Computed values

La2Ni2In (space group P4/mbm, tetragonal) by r2SCAN meta-GGA => atomic volume 22.5 Å³ per atom
Sr2CrReO6 (space group Fm-3m, cubic) by DFT (PBE) (remark: doubtful) => atomic volume 12.1 Å³ per atom
InAl2As3 (space group Imm2) by DFT (PBE) => atomic volume 25.3 Å³ per atom
TiVO4 (space group Cmmm, orthorhombic) by MACE-MPA-0 (machine-learned potential) => atomic volume 10.6 Å³ per atom
K2PdBr4 (space group P4/mmm, tetragonal) by PET-OMAD-S (machine-learned potential) => atomic volume 33.1 Å³ per atom [measured: volume = 33.79 Å³/atom (diffraction)]
ordered Hf0.5Ti0.5O2 (space group P21/m, monoclinic) by SevenNet-l3i5 (machine-learned potential) => atomic volume 11.8 Å³ per atom
NiCu2 (space group Fm-3m, cubic) by MEAM (force field) => atomic volume 13.6 Å³ per atom
ordered PbS0.5Te0.5 (space group P4/mmm, tetragonal) by DFT (PBEsol) => atomic volume 29.9 Å³ per atom
Cu2TlSe2 (space group I4/mmm, tetragonal) by DFT (PBEsol) => atomic volume 20.0 Å³ per atom
ordered In0.75Ga0.25Sb0.5P0.5 (space group Amm2, orthorhombic) by MACE-MPA-0 (machine-learned potential) => atomic volume 29.7 Å³ per atom
Cu2BiSbS4 (space group Pmn21, orthorhombic) by DFT (PBEsol) => atomic volume 20.6 Å³ per atom
Al3BAs4 (space group P3m1, trigonal) by MACE-MPA-0 (machine-learned potential) => atomic volume 21.3 Å³ per atom